Task: estimate the PBEsol result for AuSn2Sb2 (space group Aea2).
Answer: mean atomic volume 25 Å^3/atom

Task: estimate the r2SCAN result for a trigonal CaCd<sub>2</sub>P<sub>2</sub>(11-20) slab (space group P-3m1) (thickness t = 6.4 Å).
Answer: electron affinity χ 3.8 eV

Task: estimate the WC result for rhombohedral Li₃AgPCl(11-20) surface (space group No. 160) (slab thickness = 14.2 Å).
Answer: theoretical E<sub>g</sub> 1.5 eV

Q: What does PBE+D3 give for the (11-20) surface of Zn2SeTe (space group R3m) (6.2 Å film)?
A: The electron affinity χ is 3.3 eV.

Q: What does optB86b-vdW give for the (11-20) surface of BeZnO2 (space group P3m1) (7.4 Å film)?
A: The theoretical E<sub>g</sub> is 2.4 eV.

Task: estimate the rev-vdW-DF2 result for orthorhombic Mn<sub>2</sub>CuSn (space group Ama2) (remark: doubtful: it includes the strain energy of another functional's geometry).
Answer: ΔE<sub>f</sub> 0.1 eV atom⁻¹

Q: What does r²SCAN+rVV10 give for a two-dimensional crystal of monoclinic SnSSe (space group Cm) (1 monolayer)?
A: The theoretical E<sub>g</sub> is 1.2 eV.
In the lab, SnSSe (alloy, P-3m1) shows a band gap of 1.59 eV (nanostructure, diffuse reflectance).

Q: What does r2SCAN give for an alpha-aluminum(111) slab (thickness t = 7.0 Å)?
A: The surface energy σ is 0.9 J m-2.
When Al (Fm-3m) is measured, the mean surface energy is 0.98 J/m².

Task: estimate the WC result for a neutral chromium-site vacancy (V<sub>Cr</sub>) in O3-type sodium chromium disulfide (28-site supercell).
Answer: theoretical largest gap near E<sub>F</sub> 0.807 eV and theoretical E<sub>gap</sub> (HOMO-LUMO) 0.000 eV

Q: What does HSE06 give for a monoclinic ordered Sb<sub>2</sub>Se<sub>1.5</sub>Te<sub>1.5</sub>(010) slab (space group C2/m) (thickness t = 8.3 Å)?
A: The ionization potential is 5.2 eV.

Q: What does PBEsol give for monoclinic In<sub>2</sub>Ga<sub>3</sub>AlSbAs<sub>5</sub> (space group Cm)?
A: The theoretical E<sub>gap</sub> (HOMO-LUMO) is 0.000 eV.

Q: What does PBEsol give for a tetragonal ditungsten boride(101) slab (space group I4/mcm) (thickness t = 5.4 Å)?
A: The near-Fermi-level density of states (DOS, window half-width ≈ 0.2 eV) is 0.735 states/eV per atom.